Computed values

Task: estimate the isotropic Eliashberg theory in PBEsol result for A15 Mo3Os [Pm-3n].
Answer: superconducting critical temperature Tc from the isotropic Eliashberg equations 15.9 K
Experiment gives Mo3Os (Pm-3n) a superconducting temperature of 12.7 K (A15).

Task: estimate the DFT (r2SCAN) result for L12 scandium trialuminide.
Answer: formation energy from the elements -0.48 eV/atom
Measurements on it find a formation enthalpy of -174 kJ/mol (L12 ordered cubic, 300 K).

Q: What does DFT (r2SCAN) give for Nb₄FeSi [P4/mcc, no. 124]?
A: The volume per atom is 16.2 Å³/atom.

Q: What does linear response in PBEsol give for ZrAl [P4/mmm, no. 123]?
A: The λep is 0.52.

Q: What does DFT (r2SCAN) give for NaTaF6 [Fm-3m]?
A: The calculated Eg is 7.15 eV.

Q: What does r2SCAN+rVV10 give for TlLuSe₂ [R3̄m, no. 166]?
A: The net magnetic moment μ is 0.00 μB/atom.

Task: estimate the r2SCAN+rVV10 result for Cs₂LiYI₆ [Fm3̄m, no. 225].
Answer: ρ_calc 4.47 g/cc, formation energy ΔEcp relative to the most competing phases 1 meV/atom and cohesive energy (E_coh) 3.30 eV/atom

Task: estimate the DFT (r2SCAN) result for B3 beryllium telluride (remark: without LO-TO splitting).
Answer: maximum zone-center phonon frequency (no LO-TO splitting) 455 cm⁻¹
When BeTe (F-43m) is measured, the highest zone-centre phonon is 461 cm⁻¹ (film, Raman scattering).

Task: estimate the r2SCAN, from the Fermi surface result for Pt₄Si [P4/nmm, no. 129].
Answer: mean plasma frequency 5.37 eV

Q: What does DFT (r2SCAN) give for BYNO (Ba₂YNbO₆) [I4/m, no. 87]?
A: The calculated Eg is 3.59 eV.
As measured, Ba2YNbO6 (Fm-3m) has a band gap of 3.8 eV (powder, diffuse reflectance).

Q: What does DFT (r2SCAN) give for half-Heusler LiMgBi?
A: The ρ_calc is 5.13 g/cc, the formation energy ΔEcp relative to the most competing phases is -80 meV/atom and the cohesive energy (E_coh) is 2.40 eV/atom.

Task: estimate the DFT (r2SCAN) result for double perovskite Ba₂ScSbO₆.
Answer: net magnetic moment μ 0.00 μB/atom

Q: What does hybrid DFT (HSE06) give for sodium zinc antimonide (NaZnSb) [P4/nmm, no. 129]?
A: The calculated Eg is 0.07 eV.

Task: estimate the PBEsol, Reuss's bound at 300 K result for AsTe [Fm-3m].
Answer: bulk modulus in the Reuss approximation at 300 K calculated with the PBEsol functional 66 GPa

Task: estimate the hybrid DFT (HSE06) result for beryllium selenide (BeSe) [P6₃/mmc, no. 194].
Answer: calculated Eg^dir 3.26 eV, calculated band gap with SOC 1.01 eV, ρ_calc 5.00 g/cc and formation energy ΔEcp relative to the most competing phases 545 meV/atom
In the lab, BeSe (adamantine, F-43m) shows a band gap of 4.3 eV (300 K). In the lab, BeSe (sphalerite, F-43m) shows a density of 4.315 g/cm³. In the lab, BeSe (zincblende, F-43m) shows a smallest direct gap of 5.5 eV (direct gap at zone centre).

Task: estimate the DFT (r2SCAN) result for Cr₃Ge [Pm3̄n, no. 223].
Answer: formation energy from the elements 0.03 eV/atom